[TPSS] GeSi2N4 in Imma, neutral Ge-on-Si antisite (4-fold site), 28-atom cell, from the pure elements (remark: doubtful: it includes the strain energy of another functional's geometry): formation energy = 2.08 eV
[PET-MAD-S 1.6+D3(BJ) (machine-learned potential)] monoclinic ZrHf₃S₅Se₃ in Pm, freestanding sheet, layer number N = 1: cleavage energy = 0.34 J/m2
[DFT-PBE] Sr2ZrTiO6 in I4/m, (100) surface, 11.2 Å film (remark: doubtful: it includes the strain energy of another functional's geometry): surface energy = 1.08 J/m2
[LAK] NaCl-type SnSe, (001) face, 9.0 Å thick film: ionization energy = 4.04 eV; vs experiment: SnSe (orthorhombic (GeS-type, Pnma)): ionisation energy = 4.92 eV ((100) face, XPS secondary cut-off)
[DFT-PBE] cubic NiMoSi in F-43m, (110) face, 5.9 Å thick film: mean distance to the nearest neighbour = 2.329 Å, distance between the film's outermost nuclei = 5.207 Å, shortest distance between two atoms = 2.227 Å
[DFT-PBEsol] monoclinic ordered Sn₀.₁₂₅Si₀.₈₇₅C in Cm: formation energy = -0.09 eV/atom
[DFT-PBEsol] hexagonal ReB₂, P_{B}, substitution level 1/16: density of states within about 0.4 eV of the Fermi level = 0.171 states/eV per atom
[DFT-PBE] corundum-type Ti₂O₃, (0001) face, 7.0 Å thick film: surface energy = 1.54 J/m2